DFT results

According to r²SCAN+rVV10, trigonal Ba1 K2 Na4 O6 Sr2 (P3̄m1, no. 164) has a computed least direct gap of 2.57 eV.
According to r²SCANh, orthorhombic Ag1 B3 K1 La2 Na1 O9 (Ima2, no. 46) has a computed least direct gap of 4.05 eV, a density of 4.66 g/cm³ and an energy above competing phases of 23 meV/atom.
According to HSE, orthorhombic Fe1 Ge1 Mg5 O8 (Immm, no. 71) has a computed least direct gap of 3.35 eV and a density of 4.19 g/cm³.
According to HSE, orthorhombic Ba6 O18 Te2 Ti3 (Imm2, no. 44) has a computed least direct gap of 4.44 eV.
At the HSE06+D3 level, Ca5SnTe6 (P-3m1) shows a computed least direct gap of 1.99 eV, a computed band gap with spin-orbit coupling of 1.48 eV, a density of 4.91 g/cm³ and an energy above competing phases of 19 meV/atom.
According to HSE, monoclinic Cu1 Lu1 O6 Y2 (P2/c, no. 13) has a computed least direct gap of 2.46 eV.
At the HSE level, cubic Be4 Ge19 Sr4 (I4̄3m, no. 217) shows a computed least direct gap of 0.53 eV and a computed band gap with spin-orbit coupling of 0.51 eV.
At the HSE level, TlMgF₃ fluoroperovskite shows a computed least direct gap of 5.37 eV.
At the r²SCAN level, monoclinic Ba24 La1 O25 (C2, no. 5) shows a computed least direct gap of 0.79 eV.
At the HSE level, monoclinic Hf2 La2 O7 (P2₁, no. 4) shows a computed least direct gap of 5.99 eV, a computed band gap with spin-orbit coupling of 5.94 eV, a density of 7.90 g/cm³ and an energy above competing phases of 44 meV/atom. In experiments on Hf2 La2 O7 (amorphous), the optical gap is 5.18 eV (film, indirect, as-grown, transmittance Tauc plot). In experiments on Hf2 La2 O7 (pyrochlore, Fd-3m), the density is 7.84 g/cm³.
According to HSE, Na6Zn3(AsO4)4 (I-43d) has a computed least direct gap of 5.00 eV.
At the HSE level, Ta2O5 (Pmmn) shows a computed least direct gap of 4.58 eV, a computed band gap with spin-orbit coupling of 3.90 eV, a density of 7.61 g/cm³ and an energy above competing phases of -114 meV/atom. Experiment gives Ta2O5 (Amm2) a band gap of 4.0 eV (powder, diffuse reflectance). Experiment gives Ta2O5 (phase not stated) a band gap of 4.0 eV and a density of 8.2 g/cm³ (printed as specific gravity).